We ran PET-OMat-S (machine-learned potential) on a sheet of Nb2WMoS6Se2 (-0.75% biaxial strain in its plane) and found that its strain energy per atom is 1.421 meV atom⁻¹ and its average in-plane stress σ_2D (+ tensile, − compressive) is -0.974 N/m.

We ran r²SCAN+D3(BJ) on ordered Na2S0.5Se0.5 in P4/mmm, No. 123 ((001)-plane biaxial strain: +2%, cell clamped out of plane) and found that its strain energy per atom is 3.662 meV atom⁻¹ and its avg. in-plane stress (+ = tension) is 1.349 GPa.

When cubic perovskite KNbO3 (+1.5% (001) biaxial strain) is calculated with PBEsol, the lowest q = 0 optical phonon frequency ν_opt (minus sign if imaginary) is -268.7 cm^-1, the mean electronic dielectric constant ε_∞ is 6.637, the direction-averaged n(0) is 2.576 and the n_e − n_o is -0.021. In experiments on unstrained KNbO3 (Amm2), the refractive index is 2.33 (at 633 nm). In experiments on unstrained KNbO3 (Pm-3m), the electronic permittivity is 4.69. In experiments on unstrained KNbO3 (orthorhombic, Amm2), the size of the birefringence is 0.1789 (single crystal, at 532 nm).

We ran GFN1-xTB (tight binding) on AlB4N3As2 in Cm (remark: doubtful: it relaxed to a cell whose proportions differ from the given one's by over 8%) and found that its mean atomic volume is 12.2 Å3/atom.